Calculated properties

## Ti10Ge5Si (Amm2)
PET-OMAD-S (machine-learned potential) results
volume: 15.6 Å³ per atom

## CoAgZn2 (P4/mmm), (001) in-plane biaxial strain of +1%
PET-MAD-S 1.6 (machine-learned potential) results
volume: 13.4 Å³ per atom

## fcc iridium
DFT-PBE results
volume: 14.5 Å³ per atom
experimental value: volume 14.15 Å³/atom (diffraction)

## Cd2SSe (P-4m2)
DFT-PBEsol results
volume: 26.3 Å³ per atom

## Pt2RuNiGe4 (Pm), under 1.5 GPa
DFT-PBE results
volume: 15.5 Å³ per atom

## TiCo (Pm-3m)
DFT-PBEsol results
volume: 12.7 Å³ per atom

## LaCu2Si2 (I4/mmm), +1.5% [110] uniaxial strain
PET-OMAD-S (machine-learned potential) results
volume: 16.6 Å³ per atom

## Hf2ZrTiO8 (Amm2)
SevenNet-l3i5 (machine-learned potential) results
volume: 11.2 Å³ per atom

## Ge5S3Te2 (I4/mmm)
PET-OMat-S (machine-learned potential) results
volume: 23.3 Å³ per atom

## Nb2MnFe (P4/mmm)
MACE-MPA-0 (machine-learned potential) results
volume: 14.4 Å³ per atom

## Cu (Fm-3m)
DFT-r2SCAN results
volume: 11.5 Å³ per atom
experimental value: volume 11.81 Å³/atom (diffraction)

## Bi2RuTiO6 (Pmm2)
DFT-PBE results
volume: 13.2 Å³ per atom

## CdZnSSe (R3m), (0001) in-plane biaxial strain of +0.5%
PET-OMat-S (machine-learned potential) results
volume: 25.0 Å³ per atom

## Ge6SSe2Te3 (C2/m), under 1.5 GPa
DFT-PBE results
volume: 23.8 Å³ per atom

## Ag3Sb (P-6m2), +2% biaxial strain in the (0001) plane
AM05 results
volume: 19.6 Å³ per atom
experimental value: unstrained Ag3Sb (Pmm2): volume 18.93 Å³/atom (diffraction)

## PZT 50/50 (P4/mmm)
SevenNet-0+D3(BJ) (machine-learned potential) results
volume: 13.6 Å³ per atom

## Ge2SbScTe5 (P3m1), (0001) in-plane biaxial strain of +3.6%
rVV10 results
volume: 31.4 Å³ per atom

## ScIn3O6 (R3), (0001) in-plane biaxial strain of +3%
WC results
volume: 13.0 Å³ per atom

## Li6SiWTe8 (P-42m), +1.6% biaxial strain in the (001) plane
PET-MAD-S 1.6 (machine-learned potential) results
volume: 37.0 Å³ per atom

## Sn5GeSi2 (Cm)
GFN1-xTB (tight binding) results
volume: 29.1 Å³ per atom

## Ge3N2O3 (Cmc21)
DFT-PBEsol results
volume: 10.9 Å³ per atom

## CrVSe4 (Imma), under 0.5 GPa
DFT-PBE results
volume: 20.8 Å³ per atom

## Tc2Al (I4/mmm), -1.5% [001] uniaxial strain
DFT-r2SCAN results
volume: 13.8 Å³ per atom

## ZrGe2SiO8 (Pmmm)
SevenNet-l3i5 (machine-learned potential) results
volume: 10.3 Å³ per atom